rhombohedral SrAl2HfO6 in R32, rhombohedral, at 12 GPa | DFT-PBEsol | volume 9.6 Å³ per atom
rhombohedral ordered Ta0.75Nb0.25C in R-3m, rhombohedral | PET-MAD-S 1.6 (machine-learned potential) | volume 11.2 Å³ per atom
hexagonal AgMnO2 in P63/mmc, hexagonal | DFT-PBE | density 6.363 g/cm³ | mean distance to the nearest neighbour 2.054 Å | lattice constant a 3.068 Å | lattice constant c 12.47 Å | mean distance from the Mn site to its 6 nearest neighbours 2.028 Å
NbW3S8, two-dimensional structure | DFT-r2SCAN | work function 5.89 eV
orthorhombic TiW in Cmme, orthorhombic | MACE-MPA-0 (machine-learned potential) (remark: without LO-TO splitting) | highest zone-center phonon frequency 171 cm⁻¹
orthorhombic YSc3InN5 in Imm2, orthorhombic | DFT-r2SCAN | longest distance from N to its first shell of neighbours 2.389 Å
orthorhombic ordered InP0.4As0.6 in Imm2, orthorhombic, ε_biax = +1% in the (010) plane | DFT-PBE | volume 28.7 Å³ per atom
Mg3Sb2 in P-3m1 | DFT-r2SCAN | volume 26.2 Å³ per atom [measured: volume = 26.18 Å³/atom (diffraction)]
monoclinic ordered PbS0.5Te0.25Se0.25 in Pm, monoclinic | rVV10 | density 7.380 g/cm³ | mean distance to the nearest neighbour 2.931 Å | lattice constant a 4.424 Å | lattice constant b 4.402 Å | lattice constant c 12.70 Å | β of the conventional cell 90.11 °
cubic LiScIr4O8 in F-43m, cubic | DFT (LDA) (remark: doubtful) | hole mass (harmonic mean over directions) 7.888 m_e
rock-salt MgO, [110] axis strained uniaxially by +1.5% | PBE+D3(BJ) | hole mass (harmonic mean over directions) 0.858 m_e | energy relative to the unstrained cell 1.830 meV/atom | uniaxial stress, positive in tension 4.508 GPa
orthorhombic ordered SnS0.5Se0.5 in Pmm2, orthorhombic, +2% biaxial strain parallel to (001), zero out-of-plane strain | PBE+rVV10L | energy relative to the unstrained cell 7.353 meV/atom | mean in-plane stress, positive in tension 2.200 GPa
MgHfO3 in P4mm | DFT (LDA) | volume 13.1 Å³ per atom
trigonal TaW3S4Se4 in P3m1, trigonal, [1-100] axis strained uniaxially by -1.5% | PBE+D3(BJ) | mean transverse strain 0.269 %
ZnRh2O4 spinel, ε_biax = +2% in the (001) plane | DFT-PBE | calculated band gap 0.80 eV [measured: unstrained ZnRh2O4 (normal spinel, Fd-3m): band gap = 2.1 eV (approximate value, ligand-field gap)]
tetragonal Sr2HfSnO6 in P4/mmm, tetragonal | PBE0@PBE | calculated band gap 5.17 eV
cubic MnFeTi4O8 in F-43m, cubic, ε_biax = +2% in the (001) plane | SevenNet-0 (machine-learned potential) | volume 11.4 Å³ per atom
hexagonal InTe in P63/mmc, hexagonal | DFT-PBEsol | volume 29.6 Å³ per atom [measured: InTe (Fm-3m): volume = 29.22 Å³/atom (diffraction)]
monoclinic RbOH in P21/m, monoclinic | PET-OMAD-S (machine-learned potential) | volume 16.5 Å³ per atom
orthorhombic HfZrCr3N5 in Imm2, orthorhombic | DFT-PBE | volume 10.3 Å³ per atom
cubic Pb2SrIrO6 in Fm-3m, cubic, at 6 GPa | DFT (LDA) | density of states within about 0.2 eV of the Fermi level 0.522 states/eV per atom
monoclinic WGeSiO6 in P2, monoclinic, ε_biax = -1% in the (001) plane | PET-MAD-S 1.6 (machine-learned potential) | energy relative to the unstrained cell 1.471 meV/atom | mean in-plane stress, positive in tension -1.472 GPa
Y3GaO6 in Cmc21, +1% uniaxial strain along [001], other dimensions held | PBE0@PBE | calculated smallest direct gap 6.397 eV [measured: unstrained Y3GaO6 (Cmc21): band gap = 5.49 eV (powder, UV-visible absorption)]
SnGeSi6 in Cm, -0.8% biaxial strain in the (010) plane | GFN1-xTB (tight binding) (remark: doubtful: the gap is so narrow that the bands may be crossed or inverted) | calculated smallest direct gap 0.404 eV
TiSiO4 in F-43m, started as F-43m | DFT-PBEsol (remark: without LO-TO splitting) | highest zone-center phonon frequency 1071 cm⁻¹
tetragonal Fe7Co4Ni3 in P4/mmm, tetragonal, [001] axis strained uniaxially by +2% | DFT-PBE | lattice constant a 2.670 Å | lattice constant c 22.60 Å | density 8.273 g/cm³ | mean distance to the nearest neighbour 2.476 Å | shortest distance from Co to its first shell of neighbours 2.439 Å | longest distance from Co to its first shell of neighbours 3.139 Å
rhombohedral MoSeTe in R3m, rhombohedral, +4.5% shear deformation between [1-100] and [0001] | DFT (LDA) | hole mass (harmonic mean over directions) 1.056 m_e
orthorhombic Na2FeO3 in Cmc21, orthorhombic, ε_biax = +0.5% in the (001) plane | revTPSS | hole mass (harmonic mean over directions) 1.958 m_e | largest spin moment on one atom 2.746 μB
cubic ordered Mg0.5Zn0.5Se in Fd-3m, cubic | GLLB-SC | calculated band gap 1.26 eV
monoclinic Ga4Sb3Bi in Cc, monoclinic | PW91 (remark: doubtful: it includes the strain energy of another functional's geometry) | energy relative to the Pm order 0.187 meV/atom
rock-salt SrTe, ε_biax = -2.4% in the (111) plane | CHGNet 0.3.0 (machine-learned potential) | volume 37.1 Å³ per atom
ordered PbS0.5Se0.5, two-dimensional structure | HSE06@PBE | electron affinity 2.76 eV